Calculated properties

When Cs2NaLiSiO4 (P1, No. 1) is calculated with MACE-MPA-0 (machine-learned potential), the volume is 18.2 Å³ per atom.

We ran PBE on face-centered cubic Cd and found that its volume is 23.0 Å³ per atom. In experiments on Cd (P63/mmc), the volume is 21.59 Å³/atom (diffraction).

When intermetallic Mg2Co (P6_222, No. 180) is calculated with PBEsol, the volume is 16.6 Å³ per atom.

When ZnSe (P4/nmm) is calculated with LDA, the volume is 20.9 Å³ per atom. When ZnSe (F-43m) is measured, the volume is 22.55 Å³/atom (diffraction).

We ran PBE on IrPt2Pd2Ni3Si4 (Pm) and found that its volume is 13.4 Å³ per atom.

When ordered PbHf0.5Ti0.5O3 (P4mm, No. 99) is calculated with PBEsol, the volume is 13.3 Å³ per atom.

When wurtzite AlP (P63mc) is calculated with PET-OMat-S (machine-learned potential), the volume is 20.9 Å³ per atom.

When PtAuSn3Ge5 (platinum gold tin germanide) (P1, No. 1) is calculated with PBEsol, the volume is 20.3 Å³ per atom.

We ran Stillinger-Weber (force field) on hawleyite (CdS) and found that its volume is 24.8 Å³ per atom. As measured, CdS (F-43m) has a volume of 24.81 Å³/atom (diffraction).

When HgZn3Te4 (Cm) is calculated with Stillinger-Weber (force field), the volume is 29.6 Å³ per atom.

When L12 TiPt3 (Pm-3m) is calculated with r2SCAN, the volume is 15.1 Å³ per atom. Measurements on TiPt3 (Pm-3m) find a volume of 14.80 Å³/atom (diffraction).

We ran PET-OMat-S (machine-learned potential) on HfZrSi2 (P21/m) and found that its volume is 17.4 Å³ per atom.

When ordered Ta0.5Nb0.5C (C2/m, No. 12) is calculated with PBEsol, the volume is 11.0 Å³ per atom.

When zinc blende GaP (F-43m, No. 216) is calculated with PET-MAD-S 1.6 (machine-learned potential), the volume is 20.2 Å³ per atom. Experiment gives GaP (F-43m) a volume of 20.24 Å³/atom (diffraction).

When Ba2TiPbO6 (P4mm) is calculated with r2SCAN, the volume is 14.4 Å³ per atom.

We ran PET-MAD-S 1.6 (machine-learned potential) on GaAlNP (R3m, No. 160) and found that its volume is 15.5 Å³ per atom.

When intermetallic Mg12Co5Ni (C222, No. 21) is calculated with EAM (force field) (remark: doubtful: it relaxed to a cell whose proportions differ from the given one's by over 8%), the volume is 19.1 Å³ per atom.

When ordered Zn0.25Cd0.75Te0.25Se0.5S0.25 (Cm, No. 8) is calculated with r2SCAN, the volume is 27.8 Å³ per atom.

We ran r2SCAN on Ge2Sb2Te5 (Cm, No. 8) and found that its volume is 31.8 Å³ per atom.

When ReSTe (F-43m, No. 216) is calculated with PET-MAD-S 1.6 (machine-learned potential), the volume is 21.3 Å³ per atom. When it is measured, the volume is 21.11 Å³/atom (296 K, diffraction).

We ran MEAM (force field) on intermetallic Co3Fe (Pm-3m, No. 221) and found that its volume is 11.3 Å³ per atom.

When ordered ZnGeAs1.5P0.5 (C2, No. 5) is calculated with SevenNet-l3i5 (machine-learned potential), the volume is 22.7 Å³ per atom.

We ran PBE on Co6MoSi6 (cobalt molybdenum silicide) (P6/mmm, No. 191) and found that its volume is 11.6 Å³ per atom.

We ran PET-OMat-S (machine-learned potential) on YSc4N5 (yttrium scandium nitride) (C2/m, No. 12) and found that its volume is 12.2 Å³ per atom.